{"formula": "chalcopyrite CdGeP2", "sg": "I-42d", "case": "uniaxial [001] strain of -1.5%, laterally clamped", "xc": "PET-OMat-S (machine-learned potential)", "remark": "without LO-TO splitting", "top optical phonon [cm⁻¹]": 373}
{"formula": "CaCuPtSi2", "sg": "I-4m2", "xc": "HSE06 hybrid DFT", "remark": "without LO-TO splitting", "top optical phonon [cm⁻¹]": 403}
{"formula": "NiCuAg3", "sg": "Cm", "case": "at p = 8 GPa", "xc": "MACE-MPA-0 (machine-learned potential)", "remark": "without LO-TO splitting", "top optical phonon [cm⁻¹]": 206}
{"formula": "BaYCa2Pt", "sg": "P4/mmm", "xc": "DFT (PBEsol)", "remark": "without LO-TO splitting", "top optical phonon [cm⁻¹]": 208}
{"formula": "MgTiRuIr", "sg": "F-43m", "xc": "DFT-LDA", "remark": "without LO-TO splitting", "top optical phonon [cm⁻¹]": 355}
{"formula": "LaFeSi3", "sg": "I4mm", "xc": "HSE12s", "remark": "without LO-TO splitting", "top optical phonon [cm⁻¹]": 392}
{"formula": "TaPtAl", "sg": "Imma", "xc": "HSEsol", "remark": "without LO-TO splitting", "top optical phonon [cm⁻¹]": 529}
{"formula": "Pb3Sn3Se2Te4", "sg": "C2/m", "case": "-3% equibiaxial strain in (010)", "xc": "SevenNet-0 (machine-learned potential)", "remark": "without LO-TO splitting", "top optical phonon [cm⁻¹]": 125}
{"formula": "Na3ZnF6", "sg": "C2/m", "xc": "DFT (PBEsol)", "remark": "without LO-TO splitting", "top optical phonon [cm⁻¹]": 453}
{"formula": "PdRuF6", "sg": "R-3", "case": "+1% biaxial strain parallel to (0001), zero out-of-plane strain", "xc": "DFT (PBEsol)", "remark": "without LO-TO splitting", "top optical phonon [cm⁻¹]": 551}
{"formula": "WNb2C2Si", "sg": "P63/mmc", "xc": "PET-OMat-S (machine-learned potential)", "remark": "without LO-TO splitting", "top optical phonon [cm⁻¹]": 640}
{"formula": "Sc2GaAl3", "sg": "R-3m", "xc": "PET-MAD-S 1.6 (machine-learned potential)", "remark": "without LO-TO splitting", "top optical phonon [cm⁻¹]": 457}
{"formula": "In4BP5", "sg": "R3m", "xc": "PET-OMAD-S (machine-learned potential)", "remark": "without LO-TO splitting", "top optical phonon [cm⁻¹]": 695}
{"formula": "RuIn3", "sg": "P42/mnm", "case": "-2.4% equibiaxial strain in (110)", "xc": "r2SCAN meta-GGA", "remark": "without LO-TO splitting", "top optical phonon [cm⁻¹]": 272}
{"formula": "1T-NbSe2", "sg": "P-3m1", "case": "at 8 GPa", "xc": "GFN1-xTB (tight binding)", "remark": "without LO-TO splitting", "top optical phonon [cm⁻¹]": 315}
{"formula": "WZ InP", "xc": "PET-OMAD-S (machine-learned potential)", "remark": "without LO-TO splitting", "top optical phonon [cm⁻¹]": 321, "measured": "InP (zinc blende (B3), F-43m): highest zone-centre phonon 306.9 cm⁻¹ (confocal micro-Raman)"}